formula & space group & system & experiment & method & remark & result \\
\hline
AgCd2AlS4 & I-42m, tetragonal & - & - & r2SCAN+D4 & - & ΔHf -0.91 eV atom⁻¹ \\
In2GaAlAs4 & I-4, tetragonal & - & - & PET-MAD-S 1.6 (machine-learned potential) & - & mean phonon thermal conductivity κph at a temperature of 300 K 16.46 W m⁻¹ K⁻¹; basal-plane (⊥ c) lattice thermal conductivity at T = 300 K 17.14 W m⁻¹ K⁻¹; c-axis phonon thermal conductivity κph at T = 300 K 15.11 W m⁻¹ K⁻¹; lattice thermal conductivity (κxx + κyy + κzz)/3 at 300 K with one isotope per element 16.53 W m⁻¹ K⁻¹ \\
Ag2In3Sn & Fmm2 & - & - & hybrid DFT (HSE06) & doubtful: differences from other cells or methods may come from unequal k-meshes, smearings or other settings & ω_max(Γ) of the simulation cell 159.5 cm⁻¹ \\
Ni2Si & P-62m, hexagonal & - & Ni2Si (orthorhombic, Pnma): density 7.4 g/cm³ (298 K) & DFT (r2SCAN) & - & density 7.513 g cm⁻³; average nearest-neighbor distance 2.320 Å; cell length a 6.360 Å; unit-cell parameter c 2.754 Å; mean first-shell distance at the Ni site 2.439 Å \\
Cs2Rb2Mg3CdP4 & Fmm2 & - & - & DFT (r2SCAN) & - & ΔHf -0.71 eV atom⁻¹ \\
Rb2KTeH & P4/mmm, tetragonal & [100] axis strained uniaxially by +2% & - & DFT (r2SCAN) & - & frequency of the lowest Γ-point optical mode (negative values denote imaginary frequencies) 35.61 cm⁻¹; average ε∞ 3.560; directionally averaged long-wavelength refractive index 1.887 \\
CuMnAs & P4/nmm, tetragonal & biaxial ε∥ = -1%, (001) plane & CuMnAs (tetragonal Cu2Sb type, P4/nmm): ordered moment 3.6 μB (film, for Mn, 300 K, neutron diffraction) & BLYP & not the ground state & N(E) within ~0.2 eV of EF 0.649 states/eV per atom; near-EF spin polarization -12.71 %; highest spin magnetic moment among all atomic sites 2.592 Bohr magnetons \\
SiC & C2/m, monoclinic & [100] axis strained uniaxially by -1.2% & unstrained SiC (R3m): volume 10.36 Å³/atom (diffraction) & PET-OMat-S (machine-learned potential) & - & mean atomic volume 10.8 A^3/atom \\
Ca2MgPd2 & Immm, orthorhombic & +2.4% biaxial strain parallel to (001), zero out-of-plane strain & - & DFT (r2SCAN) & - & frequency of the lowest Γ-point optical mode (negative values denote imaginary frequencies) 93.05 cm⁻¹ \\
Bi2OSe2 & Cmc21, orthorhombic & - & - & DFT (PBEsol) & doubtful & static dielectric constant 62.9 \\
Co2Si2Ge & P-3m1, trigonal & - & - & SCAN & - & ΔHf -0.27 eV atom⁻¹ \\
LiNbO3-type ZnSnO3 & R3c, rhombohedral & [0001] axis strained uniaxially by +0.75% & - & PBEsol+D3(BJ) & - & E_strained − E_unstrained 0.297 meV/atom; tension-positive uniaxial stress 1.363 GPa \\
Hf2SnS6 & P-3m1 & - & - & HSE06+D3 & - & cell length a 3.626 Å; unit-cell parameter c 18.13 Å; density 5.373 g cm⁻³; average nearest-neighbor distance 2.540 Å; shortest bond length from S to its first coordination sphere 2.534 Å; longest center-to-vertex distance in the S coordination polyhedron 2.551 Å \\
Zr2TaMo3 & P2/m, monoclinic & - & - & DFT (PBEsol) & - & electrical resistivity at 300 K 20.3 μΩ·cm \\
wurtzite MgSe & - & - & MgSe (zinc blende, F-43m): band gap 4.05 eV (300 K) & mBEEF & - & calculated energy gap 3.80 eV \\
Si5Ge3Sn2 & R3m, rhombohedral & at p = 2 GPa & - & GFN1-xTB (tight binding) & - & mean atomic volume 23.9 A^3/atom \\
HfSnPtSe6 & R3, rhombohedral & biaxial ε∥ = +1.2%, (0001) plane & - & r2SCAN+D3(BJ) & - & frequency of the lowest Γ-point optical mode (negative values denote imaginary frequencies) 32.60 cm⁻¹ \\
Ta2O5 & Cmmm, orthorhombic & - & Ta2O5 (Pmmm): volume 12.73 Å³/atom (diffraction) & DFT (PBEsol) & - & mean atomic volume 13.8 A^3/atom \\
orthorhombic V2O5 & Pmmn, orthorhombic & biaxial ε∥ = -1.5%, (100) plane & - & MS1 & - & E_strained − E_unstrained 3.449 meV/atom; avg. in-plane stress (+ = tension) -2.089 GPa \\
Sn2Si5Ge & Pm & - & - & DFT (PBEsol) & - & incompressibility 73 GPa \\
VPtGe & P21/m, monoclinic & +4.5% biaxial strain parallel to (100), zero out-of-plane strain & - & DFT (r2SCAN) & - & average nearest-neighbor distance 2.646 Å; shortest bond length from V to its first coordination sphere 2.672 Å; longest center-to-vertex distance in the V coordination polyhedron 3.077 Å \\
Pb7Sn3 & C2/m & -1% biaxial strain in the (001) plane & - & PET-OMAD-S (machine-learned potential) & without LO-TO splitting & top zone-centre optical mode 81 cm⁻¹ \\
Mg3BN3 & P4/mmm, tetragonal & biaxial ε∥ = -0.8%, (001) plane & - & DFT (r2SCAN) & - & out-of-plane strain normal to (001) 0.306 % \\
InGa6As7 & R3m, rhombohedral & fixed InGa6P7 cell & - & hybrid DFT (HSE06) & - & calculated minimum direct band gap 1.566 eV \\